First-principles data

1. Zn2GaSe3Br (Pm): r2SCAN+rVV10 density ρ 5.03 g cm⁻³, formation energy ΔEcp relative to the most competing phases 32 meV atom⁻¹, cohesive energy 3.09 eV atom⁻¹
2. monoclinic Pb2GeClF5 (No. 8): HSE06+D3 magnetic moment per atom 0.0 Bohr magnetons per atom
3. BaAu (P63/mmc): GGA-PBE atomic volume 38 Å^3/atom [measured: BaAu (Pnma): volume 32.83 Å³/atom (diffraction)]
4. orthorhombic LaTc4Si2 (lanthanum technetium silicide) (No. 65), (010) surface plane, another cut: GGA-PBE E_vac − EF 2.1 eV
5. hexagonal Nb-Cu-Sn compound Nb5CuSn3 (No. 193), O at an interstitial site (O(i)): r²SCAN binding energy for single-O insertion 1.69 eV, relaxation volume Ω_rel of an interstitial oxygen atom 11.3 Å^3, change in total cell magnetisation on addition of one oxygen atom 0.00 μ_B
6. D03 LaMg3: GGA-PBE atomic volume 26 Å^3/atom [measured: volume 26.29 Å³/atom (diffraction)]
7. antifluorite dirhodium phosphide(111) surface: r2SCAN+rVV10 E_surf 2.0 J/m^2
8. hexagonal Cu-Zn-Sn compound Cu6ZnSn(10-10) surface (No. 187): learned potential, on a structure that it relaxed and DFT didn't E_ads(H) (MLIP relaxation and energy) -0.20 eV, E_ads(CH3) from MLIP relaxation 0.82 eV, ΔE_ads(H) − ΔE_ads(CH3) (MLIP energies, MLIP-relaxed geometry) -1.01 eV
9. Si: the Si(001) surface with 1 B, 1 Cl and 3 H added, and 1 Si removed, structure b30f52: our DFT code (PBEsol) E_rel (start = 0) -0.39 eV
10. KRuAs (P4/nmm): r2SCAN+rVV10 density ρ 5.27 g cm⁻³, cohesive energy 4.00 eV atom⁻¹, electronic DOS g(EF) 0.215 per eV per atom
11. hexagonal BiCuTeSe (No. 186): r2SCAN+rVV10 atomic volume 26 Å^3/atom
12. rhombohedral LiIn(CO3)2 (No. 148): HSE calculated energy band gap 5.4 eV
13. monoclinic niobium oxide diiodide (NbOI2) (No. 5): r2SCAN+rVV10 calculated min. direct gap 1.09 eV
14. K3BiO4 (P2/c), interstitial H: r2SCAN+rVV10, against HSE06's band edges donor ionisation energy (EC − ED) 0.74 eV, ionization energy of the deepest defect level, measured from the nearer band edge 0.74 eV
15. PdPtSi (Pnma), (001) surface: r²SCAN E_surf 1.5 J/m^2
16. 1 µm of Al3GaAs3Sb, doped to 1e15 cm⁻³: VASP (PBE) VBR 28.6 V, log10 of the tunneling current density at breakdown -2.35 A/cm², Eth for electron-initiated impact ionization 2.28 eV, electron drift velocity vn at electrical breakdown 0.606 10⁷ cm/s
17. Tl3SbO3 (P21/c): HSE calculated energy band gap 1.3 eV
18. monoclinic Li2SnTe3 (lithium tin telluride) (No. 12): r2SCAN+rVV10 E_form -0.6 eV atom⁻¹
19. FeOCl-type titanium nitride iodide: r2SCAN+D4 E_form -1.4 eV atom⁻¹
20. hexagonal Sr-Cu compound SrCu2(11-20) surface (No. 191): GGA-PBE E_surf 0.8 J/m^2
21. tetragonal LiGaSnS4 (lithium gallium tin sulfide) (No. 82): HSE calculated energy band gap 3.4 eV
22. tetragonal Ga2TeS2 (No. 109): r²SCAN density ρ 4.21 g cm⁻³, formation energy ΔEcp relative to the most competing phases -21 meV atom⁻¹, cohesive energy 3.45 eV atom⁻¹
23. Na3RhF6 (P21/c): r²SCAN density ρ 3.80 g cm⁻³, formation energy ΔEcp relative to the most competing phases -55 meV atom⁻¹, cohesive energy 3.98 eV atom⁻¹
24. tetragonal Cs-Ir-Sn compound CsIrSn (No. 129): GGA-PBE density ρ 7.15 g cm⁻³, formation energy ΔEcp relative to the most competing phases 131 meV atom⁻¹, cohesive energy 3.83 eV atom⁻¹, electronic DOS g(EF) 0.21 per eV per atom
25. recoiling thallium atom in +2%-strained GaSb: PBEsol Born-Oppenheimer dynamics threshold displacement energy (TDE) 5.60 eV
26. KLaF4 (I41/amd): r²SCAN E_form -4.0 eV atom⁻¹
27. Ge: germanium with 2 C and 1 N added, and 4 Ge removed, in charge state −1, structure a82797: our DFT code (PBEsol) E_rel (start = 0) 0.48 eV
28. beta-lead phosphate (No. 166): r²SCAN E_form -2.1 eV atom⁻¹ [measured: Pb3(PO4)2 (C2/c): formation enthalpy -620.3 kcal/mol (single crystal, 298 K)]
29. tetragonal zirconium nitride fluoride (ZrNF) (No. 113): HSE06+D3 calculated energy band gap 3.1 eV
30. RbScO2 (R-3m): GW (G0W0@r2SCAN) calculated energy band gap 5.8 eV
31. monoclinic magnesium thioaluminate (MgAl2S4) (No. 11): r²SCAN E_form -1.3 eV atom⁻¹
32. CsLiH2 (Cmce): r²SCAN E_form -0.4 eV atom⁻¹